First-principles data

NaTl-type GaLi; GGA-PBEsol (remark: doubtful); density of states N(E) averaged over approximately E<sub>F</sub> ± 0.2 eV: 0.126 states/eV per atom
δ′-NbN, 8 GPa; revPBE; density of states N(E) averaged over approximately E<sub>F</sub> ± 0.2 eV: 0.203 states/eV per atom; ⟨v<sub>F</sub>⟩: 4.544 10⁵ m/s
MoSiAs (P4/nmm); r²SCAN; density of states N(E) averaged over approximately E<sub>F</sub> ± 0.2 eV: 0.538 states/eV per atom
Ru<sub>2</sub>TiTa (P4/mmm); GGA-PBEsol; density of states N(E) averaged over approximately E<sub>F</sub> ± 0.2 eV: 0.776 states/eV per atom; ⟨v<sub>F</sub>⟩: 3.386 10⁵ m/s; shear modulus (VRH average): 87.29 GPa; Hill-averaged Young's modulus: 234.8 GPa; C<sub>11</sub>: 384.1 GPa; C<sub>12</sub>: 150.1 GPa
TiHf<sub>3</sub>N<sub>4</sub> (Pm-3m); GGA-PBEsol; density of states N(E) averaged over approximately E<sub>F</sub> ± 0.2 eV: 0.366 states/eV per atom
NbC<sub>2</sub> (P6/mmm), lattice fixed to that of NbB<sub>2</sub>; GGA-PBE; density of states N(E) averaged over approximately E<sub>F</sub> ± 0.2 eV: 0.519 states/eV per atom; ⟨v<sub>F</sub>⟩: 7.483 10⁵ m/s
B2 AlCo (Pm-3m), -2% [001] uniaxial strain; optB88-vdW; density of states N(E) averaged over approximately E<sub>F</sub> ± 0.2 eV: 0.425 states/eV per atom; ΔE vs. the undeformed cell: 3.260 meV per atom; tension-positive uniaxial stress: -5.190 GPa
TiP-type ZrAs (P63/mmc), +2% biaxial strain in the (0001) plane, other dimensions held; r²SCAN; density of states N(E) averaged over approximately E<sub>F</sub> ± 0.2 eV: 0.351 states/eV per atom; ΔE vs. the undeformed cell: 13.38 meV per atom; direction-averaged in-plane stress σ<sub>ip</sub> (positive for tension): 4.980 GPa
hexagonal close-packed Lu; GGA-PBEsol; density of states N(E) averaged over approximately E<sub>F</sub> ± 0.2 eV: 1.590 states/eV per atom; ⟨v<sub>F</sub>⟩: 3.330 10⁵ m/s; shear modulus (VRH average): 35.59 GPa; Hill-averaged Young's modulus: 86.59 GPa; C<sub>11</sub>: 99.94 GPa; C<sub>12</sub>: 30.35 GPa [lab value: shear modulus 27.2 GPa (hcp, 300 K), Young's modulus 69.4 GPa (polycrystal, 300 K), C11 86.2 GPa (295 K, measured values compiled by Hearmon), C12 32 GPa (single crystal)]
rock-salt LaP (Fm-3m), at 2 GPa; LDA; density of states N(E) averaged over approximately E<sub>F</sub> ± 0.2 eV: 0.145 states/eV per atom
omega-phase Ti; LDA; density of states N(E) averaged over approximately E<sub>F</sub> ± 0.2 eV: 0.979 states/eV per atom; ⟨v<sub>F</sub>⟩: 2.452 10⁵ m/s
TaMo2 (P-3m1), on the lattice of WMo2; GGA-PBEsol; density of states N(E) averaged over approximately E<sub>F</sub> ± 0.2 eV: 0.494 states/eV per atom; ⟨v<sub>F</sub>⟩: 7.662 10⁵ m/s; intraband plasma frequency ω<sub>p</sub> (isotropic average): 8.024 eV; Drude ħω_p (ab-plane component): 7.889 eV; bare c-axis plasma frequency ω<sub>p</sub>,c: 8.286 eV; direction-averaged ρλ: 7.077 10⁻¹⁶ Ω m²
gamma''-Ni<sub>3</sub>Nb (I4/mmm); r²SCAN; density of states N(E) averaged over approximately E<sub>F</sub> ± 0.2 eV: 0.387 states/eV per atom; ⟨v<sub>F</sub>⟩: 4.297 10⁵ m/s
W<sub>2</sub>BSi (P-6m2); WC; density of states N(E) averaged over approximately E<sub>F</sub> ± 0.2 eV: 0.586 states/eV per atom; ⟨v<sub>F</sub>⟩: 3.847 10⁵ m/s
MgAg2Zn (Fm-3m); rSCAN; density of states N(E) averaged over approximately E<sub>F</sub> ± 0.2 eV: 0.251 states/eV per atom; ⟨v<sub>F</sub>⟩: 13.94 10⁵ m/s
MgAg2Al (Fm-3m); LAK; density of states N(E) averaged over approximately E<sub>F</sub> ± 0.2 eV: 0.205 states/eV per atom; ⟨v<sub>F</sub>⟩: 13.51 10⁵ m/s